Computed values

PET-OMat-S (machine-learned potential) run on Mg2TlAl in F-43m (remark: without LO-TO splitting) finished: highest zone-center phonon frequency = 202 cm-1
PW91 run on Cd2SeTe in P-6m2 (remark: doubtful: it includes the strain energy of another functional's geometry) finished: formation energy = -0.3 eV/atom
DFT (PBEsol) run on Ca2TiGeN4 in I-4 finished: hole mass (harmonic mean over directions) = 2.022 m_e
MACE-MPA-0 (machine-learned potential) run on rock-salt zirconium(II) oxide in Fm-3m finished: shear modulus (Hill average) = 61.01 GPa, Young's modulus (Hill average) = 170.6 GPa, elastic constant C11 = 378.8 GPa, elastic constant C12 = 230.7 GPa, elastic constant C44 = 53.58 GPa
AM05 run on Co3Au3Sn2 in R-3m finished: net magnetic moment = 0.5 μB/atom
MACE-MPA-0 (machine-learned potential) run on SrPbRu2O6 in I-42m, -0.5% biaxial strain in the (001) plane finished: volume = 13 Å³/atom
DFT (PBE) run on Pt2Ni3 in I4/mmm finished: volume = 13 Å³/atom
PBE+D3(BJ) run on AuGaS2 in P-6m2 finished: computed band gap = 0.0 eV
PET-OMat-S (machine-learned potential) run on CuAlW2O8 in C2/c finished: lowest optical phonon at the zone centre (negative if imaginary) = 83.69 cm⁻¹
DFT (PBE) run on lithium bismuthate in R-3c, (0001) plane strained biaxially by +1% finished: lattice constant a = 5.507 Å, lattice constant c = 14.33 Å, density = 6.988 g/cm³, mean distance to the nearest neighbour = 1.988 Å, shortest distance from Bi to its first shell of neighbours = 2.145 Å, longest distance from Bi to its first shell of neighbours = 2.145 Å
DFT (PBE) run on AlB2-type tantalum diboride, under 2 GPa finished: change in volume = -0.654 %
DFT (PBEsol) run on Hg2ZnTe3 in C2 finished: shear modulus (Hill average) = 17.12 GPa, Young's modulus (Hill average) = 44.12 GPa
DFT (r2SCAN) run on Ti2W3 in Fmmm, (010) plane strained biaxially by -1.5% finished: volume = 16 Å³/atom
revPBE run on GeSi2 in P3m1 finished: volume = 22 Å³/atom
MACE-MPA-0 (machine-learned potential) run on Mg3SeTe2 in P-6m2 finished: formation energy = -0.9 eV/atom
DFT (PBEsol) run on antiperovskite Li3OF in Pm-3m finished: lowest optical phonon at the zone centre (negative if imaginary) = -181.4 cm⁻¹
DFT (PBE) run on face-centered cubic elemental ruthenium finished: volume = 14 Å³/atom; vs lab value: Ru (P63/mmc): volume = 13.55 Å³/atom (diffraction)
DFT (PBE) run on cuprite (red copper oxide), [001] axis strained uniaxially by +1.5% finished: lowest optical phonon at the zone centre (negative if imaginary) = 66.13 cm⁻¹
DFT (PBEsol) run on Ge3Si3N8 in C2 finished: shortest distance from Ge to its first shell of neighbours = 1.833 Å, longest distance from Ge to its first shell of neighbours = 1.863 Å
DFT (LDA) run on normal spinel dizinc stannate in Fd-3m (remark: doubtful: it includes the strain energy of another functional's geometry) finished: formation energy = -1.7 eV/atom
HSE06@PBE run on TaNbO5 in P2_1/m, sheared by +2.25% between the [001] and [010] axes (remark: doubtful: the step to a band edge, which was taken from another method's bands, may not hold here) finished: computed band gap = 4.0 eV
WC run on TaNbSe5 in I4mm, under 6 GPa finished: density of states within about 0.2 eV of the Fermi level = 0.704 states/eV per atom
r2SCAN+D3(BJ)-ATM run on TiSiC2 in R3m, [0001] axis strained uniaxially by +1.6% finished: energy relative to the unstrained cell = 3.207 meV/atom, uniaxial stress, positive in tension = 5.529 GPa
DFT (LDA) run on ScPb2NbO6 in Amm2 (remark: doubtful: it includes the strain energy of another functional's geometry) finished: formation energy = -2.6 eV/atom